Simulation summary

At the PET-MAD-S 1.6+D3(BJ) (machine-learned potential) level, HfPb₂GeO₈ [Immm] shows an average volume per atom of 12.4 A^3/atom. According to r2SCAN+rVV10, Ge3S5Te [P31m] has an average volume per atom of 21.5 A^3/atom. At the PET-OMAD-S (machine-learned potential) level, La2AsSe [P4/mmm] shows an average volume per atom of 28.2 A^3/atom. According to r²SCAN, PbZn₄Se₅ [Imm2] has an average volume per atom of 25.3 A^3/atom. At the r²SCAN level, HfZr₃Pd₂ [P4mm] (under 8 GPa pressure) shows an average volume per atom of 18.8 A^3/atom. According to r²SCAN, In2SnBi2 [C2/m] has an average volume per atom of 29.5 A^3/atom. According to LDA, bismuth oxyselenide [I4/mmm] has an average volume per atom of 18.1 A^3/atom. Experiment gives it a volume of 18.49 Å³/atom (diffraction). At the MACE-MPA-0+D3(BJ) (machine-learned potential) level, Mg₃HfZr₂Ir₃In₃ [Imm2] shows an average volume per atom of 17.5 A^3/atom. At the LDA level, Ga₂B₄As₃Sb₃ [P3m1] shows an average volume per atom of 18.3 A^3/atom. According to r2SCAN+D3(BJ)-ATM, LaSc2Ga3 [P4/mmm] (-1.6% biaxial strain in the (001) plane) has an average volume per atom of 20.5 A^3/atom. At the HSE06 level, InGa2B2Bi5 [R3m] shows an average volume per atom of 28.4 A^3/atom. According to AM05, PtMn [Pm-3m] (remark: not the ground state) has an average volume per atom of 14.5 A^3/atom. Experiment gives PtMn (P4/mmm) a volume of 14.66 Å³/atom (diffraction). At the GFN1-xTB (tight binding) level, Ti₂V₃C₄ [C2/m] (under 4 GPa pressure) shows an average volume per atom of 9.5 A^3/atom. According to HSE06, Pd3Se2 [R32] has an average volume per atom of 18.8 A^3/atom. According to r²SCAN, TaRh₂Al₃ [P4/mmm] has an average volume per atom of 14.3 A^3/atom. At the MACE-MPA-0 (machine-learned potential) level, LaCo₂Ge₂ [I4/mmm] shows an average volume per atom of 17.2 A^3/atom. According to PET-MAD-S 1.6+D3(BJ) (machine-learned potential), HfZrRh₂P₂ [R3m] has an average volume per atom of 17.6 A^3/atom. At the PBEsol level, YCoSn₂ [Cmcm] shows an average volume per atom of 20.0 A^3/atom. According to PBEsol, Cu₂AlS₃ [Cm] has an average volume per atom of 17.7 A^3/atom. At the r²SCAN level, In2AlAs3 [P63mc] shows an average volume per atom of 26.5 A^3/atom. According to HISS, Co₄Al₃Ge [P4/mmm] ((001)-plane biaxial strain: -3%) (remark: doubtful) has an average volume per atom of 11.1 A^3/atom. At the Stillinger-Weber (force field) level, zinc-blende ZnSe [F-43m] shows an average volume per atom of 22.8 A^3/atom. Experimentally, it has a volume of 22.76 Å³/atom (diffraction). According to PBEsol, VPdGeSi [Pmn2₁] has an average volume per atom of 14.4 A^3/atom. At the PBEsol level, Si₃C [R3m] (under 7.5 GPa pressure) shows an average volume per atom of 13.4 A^3/atom. At the MACE-MPA-0 (machine-learned potential) level, Y₂ZrN₃ [I4/mmm] shows an average volume per atom of 13.8 A^3/atom. At the LDA level, YNi₂GeSb [I4mm] shows an average volume per atom of 16.8 A^3/atom. At the PBEsol level, CaInGe [C2/m] shows an average volume per atom of 23.8 A^3/atom. At the PBEsol level, WMo₂Ru₅ [Fmm2] shows an average volume per atom of 14.1 A^3/atom. At the optB86b-vdW level, AgNiP [P4/nmm] shows an average volume per atom of 14.3 A^3/atom. At the HSE06+D3(BJ) level, 4Hb-tantalum disulfide [P6₃/mmc] ((0001)-plane biaxial strain: +0.5%) shows an average volume per atom of 18.0 A^3/atom. In the lab, unstrained TaS2 (Fmm2) shows a volume of 35.06 Å³/atom (diffraction). According to BEEF-vdW, Ta₃NbTe₈ [R3̄m] has an average volume per atom of 28.7 A^3/atom. At the SevenNet-l3i5 (machine-learned potential) level, Ta₂Ru [P4/mmm] shows an average volume per atom of 16.8 A^3/atom.